According to DFT (PBE), HfTi3N4 (Cmmm) has a lattice constant a of 6.116 Å, a lattice constant b of 8.667 Å, a lattice constant c of 3.071 Å, a density of 7.714 g/cm³ and a mean distance to the nearest neighbour of 2.152 Å.

According to DFT (PBEsol), PbFCl-type BaFI has a static dielectric constant of 10. Measurements on it find a static permittivity of 8.8.

At the DFT (PBEsol) level, PtNi3 (C2/m) (uniaxial strain ∥ [001]: +1%) shows a density of states within about 0.2 eV of the Fermi level of 1.638 states/eV per atom, a spin polarisation near the Fermi level of -72.08 % and a largest spin moment on one atom of 0.700 μB.

According to rigid-ion Morse (force field), Mg2TiSiO6 (R3) (+3% uniaxial strain along [0001]) has an energy relative to the unstrained cell of 7.261 meV/atom and a uniaxial stress, positive in tension of 7.798 GPa.

According to SCAN, Re4Se3Te5 (Pm) (remark: doubtful: it includes the strain energy of another functional's geometry) has a formation energy of 0.0 eV/atom.

At the HSE06 hybrid DFT level, NaLaSn2O6 (Fm-3m) (at 12 GPa) shows a calculated smallest direct gap of 4.022 eV.

According to HSE06@PBE, demicheleite-(Br) (bismuth sulfobromide) (uniaxial [010] strain of +3.6%, laterally clamped) has a calculated band gap of 2.5 eV. Experimentally, unstrained BiSBr (SbSI type, Pnma) has a band gap of 1.88 eV.

According to rev-vdW-DF2, NbWMoSi6 (Fmm2) has a formation energy of -0.3 eV/atom.

According to DFT-LDA, SnSi3O8 (P3m1) has an electron effective mass of 0.78 m_e.

At the TPSS level, GeSb2Te4 (GST124) (R-3m) shows a density of states within about 0.2 eV of the Fermi level of 0.337 states/eV per atom.

According to DFT (PBEsol), a sheet of TaNb2S6 has a work function of 5.4 eV.

At the mBJ level, K2TaNbO6 (P4/mmm) (remark: doubtful) shows a hole mass (harmonic mean over directions) of 2.065 m_e.

At the LAK level, TiSSe (R3m) shows a calculated band gap of 0.1 eV.

At the r2SCAN meta-GGA level, orthorhombic lanthanum manganite (biaxially strained by +0.8% in the (001) plane) shows a density of states within about 0.4 eV of the Fermi level of 0.114 states/eV per atom, a spin polarisation near the Fermi level of 99.97 %, a largest spin moment on one atom of 3.770 μB, an energy relative to the unstrained cell of 0.933 meV/atom and a mean in-plane stress, positive in tension of 1.877 GPa. Measurements on unstrained LaMnO3 (perovskite, Pnma) find an ordered moment of 3.9 μB (for Mn).

At the PBE0@PBE level, Mg2Zn2STe3 (Cm) shows a calculated band gap of 2.7 eV.

According to PET-OMat-S (machine-learned potential), Na4FeO3 (Cc) has a volume of 15 Å³/atom. In experiments on it, the volume is 14.99 Å³/atom (diffraction).

According to DFT (PBE), a sheet of Ti3SnSe8 (+2% biaxial strain in its plane) has an energy relative to the unstrained cell of 6.389 meV/atom and a mean in-plane stress, positive in tension of 1.319 N/m.

At the PET-OMat-S+D3(BJ) (machine-learned potential) level, CuInF4 (C2/m) (biaxially strained by -1.6% in the (001) plane) shows a volume of 14 Å³/atom.

At the rigid-ion Morse (force field) level, ScAlO3 (scandium aluminate) (C2/m) shows a shear modulus (Hill average) of 85.14 GPa, a Young's modulus (Hill average) of 222.6 GPa, a Poisson's ratio (Hill average) of 0.307, a longitudinal speed of sound in a polycrystal of 9.148 km/s, a transverse speed of sound in a polycrystal of 4.826 km/s and an elastic Debye temperature of 724.6 K. Experiment gives ScAlO3 (perovskite, Pnma) a shear modulus of 140 GPa (isotropic aggregate), a longitudinal speed of sound of 10.08 km/s (isotropic aggregate) and a transverse speed of sound of 5.72 km/s (isotropic aggregate).

According to HSE06@PBE, LaLuAl2O6 (Imm2) (biaxially strained by -1.5% in the (100) plane) has a calculated band gap of 6.3 eV.

According to DFT (PBEsol), Cd5SeTe4 (I-4) (uniaxial strain ∥ [110]: +3%) has a lattice constant c of 6.281 Å, a density of 5.824 g/cm³, a mean distance to the nearest neighbour of 2.726 Å, a shortest distance from Te to its first shell of neighbours of 2.797 Å, a longest distance from Te to its first shell of neighbours of 2.816 Å and a mean transverse strain of -1.108 %.

According to r2SCAN+D3(BJ), ReSSe (P-3m1) (biaxially strained by +2% in the (0001) plane) has a strain normal to the (0001) plane of -1.857 %.

At the DFT (PBE) level, InNaO (P4/mmm) (biaxially strained by -0.75% in the (001) plane) shows a density of states within about 0.2 eV of the Fermi level of 0.220 states/eV per atom, a mean Fermi velocity of 5.356 10⁵ m/s, an energy relative to the unstrained cell of 0.650 meV/atom and a mean in-plane stress, positive in tension of -0.609 GPa.

According to r2SCAN meta-GGA, Ti4AlN3 MAX phase has a formation energy of -1.6 eV/atom.